compound  symmetry  method  remark  result  lab value
GaAl2N3  Cm  r²SCAN  signs depend on the cell's orientation  piezo coefficient d31 -2.3 pC/N; piezo coefficient d32 1.0 pC/N; piezo coefficient d33 1.2 pC/N; piezo coefficient d35 0.7 pC/N  -
Ca2LaSbO6  Pc  r²SCAN  signs depend on the cell's orientation  piezo coefficient d11 1.5 pC/N; piezo coefficient d12 -2.4 pC/N; piezo coefficient d13 0.1 pC/N; piezo coefficient d15 -2.9 pC/N; piezo coefficient d24 -0.4 pC/N; piezo coefficient d26 -1.2 pC/N  -
Y2MgS4  Cmc21  r²SCAN  signs depend on the cell's orientation  piezo coefficient d15 -0.8 pC/N; piezo coefficient d24 0.4 pC/N; piezo coefficient d31 -2.2 pC/N; piezo coefficient d32 0.9 pC/N; piezo coefficient d33 -0.6 pC/N  -
Hf7TiO16  P1  r²SCAN  signs depend on the cell's orientation  piezo coefficient d31 0.4 pC/N; piezo coefficient d32 0.5 pC/N; piezo coefficient d33 2.0 pC/N; piezo coefficient d34 11.1 pC/N; piezo coefficient d35 -5.4 pC/N; piezo coefficient d36 -1.1 pC/N  -
GaAl3N4  P-43m  r²SCAN  signs depend on the cell's orientation  piezo coefficient d14 2.5 pC/N  -
SrTiGe2O7  C2  r²SCAN  signs depend on the cell's orientation  piezo coefficient d34 -8.5 pC/N; piezo coefficient d36 -1.0 pC/N  -
wurtzite ZnO  -  r²SCAN  signs depend on the cell's orientation  piezo coefficient d15 -13.3 pC/N; piezo coefficient d31 -5.9 pC/N; piezo coefficient d33 12.0 pC/N  piezoelectric coefficient d15 -8.3 pC/N (hexagonal), piezoelectric coefficient d31 -5.2 pC/N (wurtzite, bulk), piezoelectric coefficient d33 12.4 pC/N (on a single crystal)
CoMnO4  Pmc21  r2SCAN+U+rVV10 and HSE06  signs depend on the cell's orientation  piezo coefficient d15 6.5 pC/N; piezo coefficient d24 7.1 pC/N; piezo coefficient d31 0.1 pC/N; piezo coefficient d32 0.1 pC/N; piezo coefficient d33 -0.5 pC/N  -